{"compound": "C36 ScFe2", "space_group": "P63/mmc", "method": "DFT-r2SCAN", "upper limit of the phonon spectrum [1/cm]": 309, "mean phonon frequency [1/cm]": 204, "ΘD from the first moment of the phonon DOS [K]": 392, "width of the widest forbidden frequency range between phonon bands [1/cm]": 0, "zero-point energy (ZPE) [meV/atom]": 38.0, "specific heat capacity at constant volume cV (T = 298 K) [J/(g K)]": 0.439}
{"compound": "LaMn2AsN2", "space_group": "P21/m", "method": "DFT-r2SCAN", "remark": "has imaginary modes; may be too low, without LO-TO splitting", "upper limit of the phonon spectrum [1/cm]": 685}
{"compound": "Cs2UO4", "space_group": "I4/mmm", "method": "DFT-r2SCAN", "upper limit of the phonon spectrum [1/cm]": 757, "highest longitudinal-optic mode frequency at the Brillouin zone centre [1/cm]": 757, "mean phonon frequency [1/cm]": 234, "ΘD from the first moment of the phonon DOS [K]": 448, "width of the widest forbidden frequency range between phonon bands [1/cm]": 57, "zero-point energy (ZPE) [meV/atom]": 43.4}
{"compound": "BaCa2RhO5", "space_group": "Immm", "method": "DFT-r2SCAN", "remark": "may be too low, without LO-TO splitting", "upper limit of the phonon spectrum [1/cm]": 841}
{"compound": "Ag3AuS2", "space_group": "I4132", "method": "DFT-r2SCAN", "upper limit of the phonon spectrum [1/cm]": 318, "highest longitudinal-optic mode frequency at the Brillouin zone centre [1/cm]": 309, "mean phonon frequency [1/cm]": 121, "ΘD from the first moment of the phonon DOS [K]": 231, "width of the widest forbidden frequency range between phonon bands [1/cm]": 52, "zero-point energy (ZPE) [meV/atom]": 22.4}
{"compound": "NaSr3RhO6", "space_group": "R-3c", "method": "DFT-r2SCAN", "remark": "may be too low, without LO-TO splitting", "upper limit of the phonon spectrum [1/cm]": 621}
{"compound": "HfTiN2", "space_group": "I41/amd", "method": "DFT-r2SCAN", "upper limit of the phonon spectrum [1/cm]": 630, "mean phonon frequency [1/cm]": 347, "ΘD from the first moment of the phonon DOS [K]": 665, "width of the widest forbidden frequency range between phonon bands [1/cm]": 176, "zero-point energy (ZPE) [meV/atom]": 64.5, "specific heat capacity at constant volume cV (T = 298 K) [J/(g K)]": 0.303}
{"compound": "CaVTeO6", "space_group": "P-31c", "method": "DFT-r2SCAN", "upper limit of the phonon spectrum [1/cm]": 743, "highest longitudinal-optic mode frequency at the Brillouin zone centre [1/cm]": 743, "mean phonon frequency [1/cm]": 386, "ΘD from the first moment of the phonon DOS [K]": 740, "width of the widest forbidden frequency range between phonon bands [1/cm]": 7, "zero-point energy (ZPE) [meV/atom]": 71.7}
{"compound": "Mg2Ga2Se4S", "space_group": "P-3m1", "method": "r2SCAN+rVV10", "upper limit of the phonon spectrum [1/cm]": 354, "highest longitudinal-optic mode frequency at the Brillouin zone centre [1/cm]": 354, "mean phonon frequency [1/cm]": 179, "ΘD from the first moment of the phonon DOS [K]": 343, "width of the widest forbidden frequency range between phonon bands [1/cm]": 0, "zero-point energy (ZPE) [meV/atom]": 33.3}
{"compound": "Sr2GaSbSe5", "space_group": "Cmc21", "method": "r2SCAN+rVV10", "upper limit of the phonon spectrum [1/cm]": 282, "highest longitudinal-optic mode frequency at the Brillouin zone centre [1/cm]": 282, "mean phonon frequency [1/cm]": 125, "ΘD from the first moment of the phonon DOS [K]": 240, "width of the widest forbidden frequency range between phonon bands [1/cm]": 15, "zero-point energy (ZPE) [meV/atom]": 23.3}
{"compound": "SrCaGa4O8", "space_group": "Imm2", "method": "DFT-r2SCAN", "upper limit of the phonon spectrum [1/cm]": 825, "highest longitudinal-optic mode frequency at the Brillouin zone centre [1/cm]": 825, "mean phonon frequency [1/cm]": 350, "ΘD from the first moment of the phonon DOS [K]": 672, "width of the widest forbidden frequency range between phonon bands [1/cm]": 40, "zero-point energy (ZPE) [meV/atom]": 65.1}
{"compound": "PbFCl-type strontium fluorobromide", "method": "DFT-r2SCAN", "upper limit of the phonon spectrum [1/cm]": 362, "highest longitudinal-optic mode frequency at the Brillouin zone centre [1/cm]": 362, "mean phonon frequency [1/cm]": 157, "ΘD from the first moment of the phonon DOS [K]": 301, "width of the widest forbidden frequency range between phonon bands [1/cm]": 21, "zero-point energy (ZPE) [meV/atom]": 29.2}
{"compound": "Ag2InGaO4", "space_group": "P-3m1", "method": "DFT-r2SCAN", "upper limit of the phonon spectrum [1/cm]": 674, "mean phonon frequency [1/cm]": 300, "ΘD from the first moment of the phonon DOS [K]": 575, "width of the widest forbidden frequency range between phonon bands [1/cm]": 24, "zero-point energy (ZPE) [meV/atom]": 55.8, "specific heat capacity at constant volume cV (T = 298 K) [J/(g K)]": 0.349}
{"compound": "lead diselenide (PbSe2)", "space_group": "Pa-3", "method": "r2SCAN+rVV10", "upper limit of the phonon spectrum [1/cm]": 271, "mean phonon frequency [1/cm]": 97, "ΘD from the first moment of the phonon DOS [K]": 186, "width of the widest forbidden frequency range between phonon bands [1/cm]": 132, "zero-point energy (ZPE) [meV/atom]": 18.1, "specific heat capacity at constant volume cV (T = 298 K) [J/(g K)]": 0.200}
{"compound": "AgAsTeO6", "space_group": "P-31c", "method": "DFT-r2SCAN", "upper limit of the phonon spectrum [1/cm]": 720, "mean phonon frequency [1/cm]": 391, "ΘD from the first moment of the phonon DOS [K]": 751, "width of the widest forbidden frequency range between phonon bands [1/cm]": 54, "zero-point energy (ZPE) [meV/atom]": 72.8, "specific heat capacity at constant volume cV (T = 298 K) [J/(g K)]": 0.400}
{"compound": "Cu2MgSnTe4", "space_group": "I-4", "method": "r2SCAN+rVV10", "remark": "may be too low, without LO-TO splitting", "upper limit of the phonon spectrum [1/cm]": 269}
{"compound": "Y3VO5(OH)3", "space_group": "P21/m", "method": "r2SCAN+U", "upper limit of the phonon spectrum [1/cm]": 3763, "highest longitudinal-optic mode frequency at the Brillouin zone centre [1/cm]": 3763, "mean phonon frequency [1/cm]": 613, "ΘD from the first moment of the phonon DOS [K]": 1176, "width of the widest forbidden frequency range between phonon bands [1/cm]": 2722, "zero-point energy (ZPE) [meV/atom]": 114.0}
{"compound": "Ti(CO3)2", "space_group": "P21/c", "method": "DFT-r2SCAN", "upper limit of the phonon spectrum [1/cm]": 1660, "highest longitudinal-optic mode frequency at the Brillouin zone centre [1/cm]": 1655, "mean phonon frequency [1/cm]": 600, "ΘD from the first moment of the phonon DOS [K]": 1151, "width of the widest forbidden frequency range between phonon bands [1/cm]": 340, "zero-point energy (ZPE) [meV/atom]": 111.6}
{"compound": "YbCoGa5", "space_group": "P4/mmm", "method": "DFT-r2SCAN", "upper limit of the phonon spectrum [1/cm]": 257, "mean phonon frequency [1/cm]": 151, "ΘD from the first moment of the phonon DOS [K]": 290, "width of the widest forbidden frequency range between phonon bands [1/cm]": 0, "zero-point energy (ZPE) [meV/atom]": 28.1, "specific heat capacity at constant volume cV (T = 298 K) [J/(g K)]": 0.286}
{"compound": "Ga2Se2S", "space_group": "Imm2", "method": "r2SCAN+rVV10", "upper limit of the phonon spectrum [1/cm]": 424, "highest longitudinal-optic mode frequency at the Brillouin zone centre [1/cm]": 424, "mean phonon frequency [1/cm]": 183, "ΘD from the first moment of the phonon DOS [K]": 351, "width of the widest forbidden frequency range between phonon bands [1/cm]": 94, "zero-point energy (ZPE) [meV/atom]": 34.0}
{"compound": "MnTe2O5", "space_group": "Pbcn", "method": "r2SCAN+U", "upper limit of the phonon spectrum [1/cm]": 786, "mean phonon frequency [1/cm]": 313, "ΘD from the first moment of the phonon DOS [K]": 600, "width of the widest forbidden frequency range between phonon bands [1/cm]": 59, "zero-point energy (ZPE) [meV/atom]": 58.2, "specific heat capacity at constant volume cV (T = 298 K) [J/(g K)]": 0.410}
{"compound": "kappa-phase Zr9Mo4O3", "method": "DFT-r2SCAN", "upper limit of the phonon spectrum [1/cm]": 472, "mean phonon frequency [1/cm]": 213, "ΘD from the first moment of the phonon DOS [K]": 408, "width of the widest forbidden frequency range between phonon bands [1/cm]": 85, "zero-point energy (ZPE) [meV/atom]": 39.6, "specific heat capacity at constant volume cV (T = 298 K) [J/(g K)]": 0.288}
{"compound": "Zn2MnAl3S8", "space_group": "R-3m", "method": "DFT-r2SCAN", "upper limit of the phonon spectrum [1/cm]": 448, "mean phonon frequency [1/cm]": 246, "ΘD from the first moment of the phonon DOS [K]": 471, "width of the widest forbidden frequency range between phonon bands [1/cm]": 0, "zero-point energy (ZPE) [meV/atom]": 45.7, "specific heat capacity at constant volume cV (T = 298 K) [J/(g K)]": 0.587}
{"compound": "Ca3Fe2Si3O12", "space_group": "Ia-3d", "lab value": "Debye temperature 721 K (from elastic constants, measured elastic constants)", "method": "r2SCAN+U", "upper limit of the phonon spectrum [1/cm]": 993, "mean phonon frequency [1/cm]": 440, "ΘD from the first moment of the phonon DOS [K]": 845, "width of the widest forbidden frequency range between phonon bands [1/cm]": 192, "zero-point energy (ZPE) [meV/atom]": 81.9, "specific heat capacity at constant volume cV (T = 298 K) [J/(g K)]": 0.680}